crystal	symmetry	theory	result	measured
LiCa₃OsO₆	R3̄c	r²SCAN	cell parameter a 9.254 angstrom; unit-cell edge length c 10.748 angstrom	a = 9.274, c = 10.78 Å (290 K, diffraction)
PrPt₂	Fd3̄m	PBEsol	cell parameter a 7.720 angstrom	a = 7.709 Å
Cs₂SnP₂Se₆	P2₁/c	revPBE+D3	cell parameter a 10.196 angstrom; b-axis length 13.145 angstrom; unit-cell edge length c 10.708 angstrom; lattice angle β 94.74 °	-
alpha-ditantalum carbide	P3̄m1	r²SCAN	cell parameter a 3.111 angstrom; unit-cell edge length c 4.944 angstrom	a = 3.104, c = 4.941 Å (Mo2C type, pseudohexagonal)
Cr₃B₄	Immm	B3LYP	cell parameter a 2.936 angstrom; b-axis length 3.177 angstrom; unit-cell edge length c 13.000 angstrom	a = 2.949, b = 2.992 Å (powder, X-ray diffraction, on the paper's own axes)
B1 gadolinium(III) nitride	-	vdW-DF3-opt2	cell parameter a 4.955 angstrom	a = 4.999 Å
graphite (carbon)	P6₃/mmc	r2SCAN+rVV10	cell parameter a 2.455 angstrom; unit-cell edge length c 6.679 angstrom	a = 2.456, c = 6.706 Å (graphite)
AlB2-type uranium diboride	-	HSE06+D3	cell parameter a 3.040 angstrom; unit-cell edge length c 3.972 angstrom	a = 3.13, c = 3.989 Å (diffraction)
cubic caesium tin chloride	-	r2SCAN+D4	cell parameter a 5.544 angstrom	a = 5.589 Å (powder XRD)
TbScO₃ (terbium scandate)	Pnma	PBE0	cell parameter a 5.712 angstrom; b-axis length 7.916 angstrom; unit-cell edge length c 5.434 angstrom	a = 5.73, b = 7.916, c = 5.464 Å (orthorhombic perovskite, Pnma setting, powder X-ray diffraction, on the paper's own axes)
schreibersite (triiron phosphide)	-	r2SCANh	cell parameter a 9.178 angstrom; unit-cell edge length c 4.459 angstrom	a = 9.1, c = 4.45 Å (tetragonal)
hexagonal perovskite Ba₅Nb₄O₁₅	-	vdW-DF-cx	cell parameter a 5.780 angstrom; unit-cell edge length c 11.729 angstrom	a = 5.79, c = 11.75 Å (Ba5Ta4O15 type)
LuCd4O(BO3)3	Cm	r2SCAN+D4	cell parameter a 7.901 angstrom; b-axis length 15.670 angstrom; unit-cell edge length c 3.432 angstrom; lattice angle β 99.63 °	-
La₂ZrS₅	Pnma	r²SCAN	cell parameter a 11.599 angstrom; b-axis length 8.224 angstrom; unit-cell edge length c 7.445 angstrom	a = 11.478, b = 8.201, c = 7.38 Å (100 K, diffraction, on the paper's own axes)
TlAgSe₂	P3̄1m	BEEF-vdW	cell parameter a 10.557 angstrom; unit-cell edge length c 7.639 angstrom	a = 9.7, c = 8.25 Å (298 K)
L21-Ni₂TiAl	-	vdW-DF3-opt2	cell parameter a 5.857 angstrom	a = 5.85 Å (L2_1 (Heusler))
B19 TiPd	-	vdW-DF2	cell parameter a 4.705 angstrom; b-axis length 2.868 angstrom; unit-cell edge length c 4.997 angstrom	a = 4.56 Å (powder, X-ray diffraction, on the paper's own axes)
As2O5	P212121	revTPSS	cell parameter a 4.658 angstrom; b-axis length 8.587 angstrom; unit-cell edge length c 8.737 angstrom	a = 4.626, b = 8.449, c = 8.646 Å (diffraction, on the paper's own axes)
KEuGeS₄	P2₁	r2SCANh	cell parameter a 6.638 angstrom; b-axis length 6.756 angstrom; unit-cell edge length c 8.614 angstrom; lattice angle β 107.21 °	-
OsAl₂	I4/mmm	revPBE+D3	cell parameter a 3.136 angstrom; unit-cell edge length c 8.229 angstrom	a = 3.162, c = 8.302 Å
NaAsS2	P21/c	PBE	cell parameter a 5.981 angstrom; b-axis length 11.742 angstrom; unit-cell edge length c 5.642 angstrom; lattice angle β 88.90 °	-
skutterudite PrRu₄P₁₂	-	r²SCAN	cell parameter a 8.079 angstrom	a = 8.052 Å (filled skutterudite)
BaNd₂ZnO₅	I4/mcm	r2SCAN+rVV10	cell parameter a 6.745 angstrom; unit-cell edge length c 11.518 angstrom	a = 6.747, c = 11.537 Å
NiNb₂O₆ (nickel(II) niobate)	Pbcn	r²SCAN	cell parameter a 14.038 angstrom; b-axis length 5.686 angstrom; unit-cell edge length c 5.014 angstrom	a = 14.023, b = 5.677, c = 5.018 Å (columbite, orthorhombic, 300 K, Pbcn setting, powder XRD, on the paper's own axes)